Simulation summary

zinc silicon nitride (P-6m2, #187); r2SCAN (remark: doubtful: it includes the strain energy of another functional's geometry); formation energy from the elements: 0.35 eV/atom
ordered Ga0.2Al0.8P (Imm2, #44), uniaxially strained by +1% along [010]; r2SCAN; volume per atom: 20.6 Å³/atom
MgHfAs2 (R-3m, #166); PET-OMAD-S (machine-learned potential); C44: 43.49 GPa; Poisson's ratio (Voigt–Reuss–Hill average): 0.277; longitudinal sound speed in the polycrystalline material: 4.277 km/s; polycrystalline transverse sound velocity: 2.375 km/s; θ_D from elastic constants: 289.6 K
greenockite (cadmium monosulfide); MACE-MPA-0+D3(BJ) (machine-learned potential); Hill shear modulus: 11.35 GPa; Young's modulus E in the Hill approximation: 31.88 GPa; C11: 71.06 GPa; C12: 53.86 GPa; C13: 40.71 GPa; C33: 88.52 GPa [experimental value: shear modulus = 15 GPa, Young's modulus = 42 GPa (hexagonal, polycrystal, 293 K), C11 = 84.32 GPa (quoted from Bolef et al.), C12 = 58.1 GPa (wurtzite, 300 K), C13 = 45.67 GPa (wurtzite, single crystal, 300 K, adiabatic), C33 = 93.8 GPa (hexagonal, single crystal, constant electric field)]
Y2OTe2 (P-6m2, #187), uniaxially strained by +1% along [0001]; AM05; total energy per atom referenced to zero strain: 1.313 meV per atom; uniaxial normal stress (compression negative): 1.615 GPa
TiMoAl6 (P4/mmm, #123), uniaxially strained by +2% along [001]; LDA; density of states at the Fermi level: 0.386 states/eV per atom; uniaxial normal stress (compression negative): 4.963 GPa
Ni3Cu3Sn2 (Pmm2, #25); PBE; volume per atom: 13.7 Å³/atom
Mn3Fe5 (Im-3m, #229); PET-OMat-S (machine-learned potential) (remark: without LO-TO splitting); top zone-centre optical mode: 316 1/cm
IrCu (P-6m2, #187), (0001) plane strained biaxially by +1.5%; PET-OMat-S (machine-learned potential); volume per atom: 13.8 Å³/atom
zincblende gallium monoarsenide, uniaxially strained by -4.5% along [111], zero transverse strain; GFN1-xTB (tight binding); total energy per atom referenced to zero strain: 16.38 meV per atom; uniaxial normal stress (compression negative): -5.165 GPa
PbSrHf2O6 (P4/mmm, #123); MACE-MPA-0 (machine-learned potential); Hill shear modulus: 90.26 GPa; Young's modulus E in the Hill approximation: 229.7 GPa; C11: 324.8 GPa; C12: 92.87 GPa; C13: 89.64 GPa; C33: 320.0 GPa
4H-carborundum, at p = 9 GPa; PBEsol; ε(0): 10.4 [experimental value: SiC (4H, P63mc) at ambient pressure: static permittivity = 9.7 (300 K)]
SnC2O6 (C2); MACE-MPA-0 (machine-learned potential); softest optical mode frequency at q = 0 (negative if unstable): 108.7 1/cm
Ir2Co3AgAl6 (P-3m1, #164); PET-OMat-S (machine-learned potential); C44: 49.74 GPa; Poisson's ratio (Voigt–Reuss–Hill average): 0.350; longitudinal sound speed in the polycrystalline material: 5.256 km/s; polycrystalline transverse sound velocity: 2.522 km/s; θ_D from elastic constants: 357.4 K
ZrMoO4F2 (Pmmm, #47); PET-OMAD-S (machine-learned potential); Hill shear modulus: 67.43 GPa; Young's modulus E in the Hill approximation: 174.4 GPa
FeAu4 (R-3m, #166); LDA; density of states within about 0.2 eV of the Fermi energy: 0.626 states/eV per atom; spin polarisation near the Fermi level: -51.94 %; highest spin moment of any atom: 2.877 μB
VSi2 (I4/mmm), on the lattice of MoSi2; r2SCAN; density of states within about 0.2 eV of the Fermi energy: 0.410 states/eV per atom
Rb3Sb2Cl9 (P321); r2SCAN; hole effective mass (harmonic mean over directions): 0.778 m_0
K2MnGe2O6 (C2221, #20); r2SCAN; magnetic moment per atom: 0.45 Bohr magnetons per atom
SrFe2ZrO6 (Imm2, #44), (001) plane strained biaxially by +0.5%; rigid-ion Morse (force field); total energy per atom referenced to zero strain: 0.460 meV per atom; half-trace of the in-plane stress tensor (compression negative): 1.278 GPa
GeSiN2O (Cm), -1.5% uniaxial strain along [010]; PBE; volume per atom: 13.0 Å³/atom
TaRuO4 (P21/c); MACE-MPA-0 (machine-learned potential); compression modulus: 250 GPa
platinum(IV) selenide, 2D slab; HSE06; computed lowest direct band-gap energy E_dir: 2.093 eV
ordered Ge0.3Si0.7 (Cm, #8); GFN1-xTB (tight binding); effective mass of electrons: 0.33 m_0
cubic caesium lead triiodide; GW (G0W0@LDA); computed lowest direct band-gap energy E_dir: 1.982 eV
Gd6Ru2Ga (Immm); PBE+U; highest spin moment of any atom: 7.010 μB
MnP-type chromium(III) phosphide, (100) plane strained biaxially by -4.5%; PBE; longest Cr–X distance (X = first-shell neighbor): 2.342 Å; out-of-plane strain ε_⊥ for the (100) orientation: 3.733 %
Zr4Ti3N7 (C2/m, #12), (001) plane strained biaxially by +1%; PBEsol; computed energy gap: 0.00 eV
hexagonal lutetium sesquioxide, (0001) plane strained biaxially by -0.75%; PBEsol; computed lowest direct band-gap energy E_dir: 3.785 eV [experimental value: unstrained Lu2O3 (Ia-3): band gap = 5.79 eV (optical spectra)]
Pt2MgCoO4 (P2/m, #10); PBE+rVV10L; spin polarisation near the Fermi level: -14.07 %; highest spin moment of any atom: 0.141 μB
NiAs-type AlP (P63/mmc); PBEsol; computed energy gap: 0.00 eV [experimental value: AlP (F-43m): band gap = 2.45 eV (300 K, indirect)]
IrCo (R-3m, #166), uniaxially strained by +1.2% along [11-20]; LDA; density of states within about 0.4 eV of the Fermi energy: 1.291 states/eV per atom; highest spin moment of any atom: 1.320 μB; total energy per atom referenced to zero strain: 2.755 meV per atom; uniaxial normal stress (compression negative): 5.974 GPa